HSE06 run on orthorhombic HBrO (space group No. 19) finished: theoretical band gap = 3.11 eV
HSE06 run on In2ONCl (space group R-3m) finished: theoretical band gap = 1.52 eV
r2SCAN run on ScBeC (space group P63/mmc) finished: theoretical band gap = 0.00 eV
r2SCAN run on Tl6Si2O7 (space group R-3) finished: theoretical band gap = 2.40 eV
HSE06 run on hexagonal copper niobium oxide CuNbO2 (space group No. 187) finished: theoretical band gap = 1.29 eV
DD-r2SCANH with spin-orbit coupling run on LaTe2O5Cl (space group Amm2) finished: theoretical band gap = 4.71 eV
GW (G0W0@r2SCAN) run on trigonal cesium sodium actinium oxide CsNaAc2O4 (space group No. 156) finished: theoretical band gap = 5.07 eV
HSE06 run on monoclinic potassium bromide K5Br7 (space group No. 12) finished: theoretical band gap = 3.24 eV
HSE06 run on Cs2PdI6 (space group Fm-3m) finished: theoretical band gap = 0.53 eV
HSE06 run on scheelite-type lanthanum orthoarsenate finished: theoretical band gap = 6.28 eV
HSE06 run on KSbO2 (space group Ama2) finished: theoretical band gap = 3.57 eV
r2SCAN run on rhombohedral calcium tin nitride CaSnN2 (space group No. 166) finished: theoretical band gap = 2.13 eV; vs observed: band gap = 2.3 eV (UV-vis diffuse reflectance)
HSE06 run on delafossite CuYO2 (space group No. 166) finished: theoretical band gap = 3.91 eV; vs observed: CuYO2 (phase not stated): optical gap = 3.5 eV
r2SCAN run on Nb3P2Se5 (space group I4mm) finished: theoretical band gap = 0.91 eV
HSE06 run on trigonal francium lanthanum oxide FrLaO2 (space group No. 152) finished: theoretical band gap = 3.28 eV
HSE06 run on trigonal ScGeS3 (space group No. 162) finished: theoretical band gap = 1.75 eV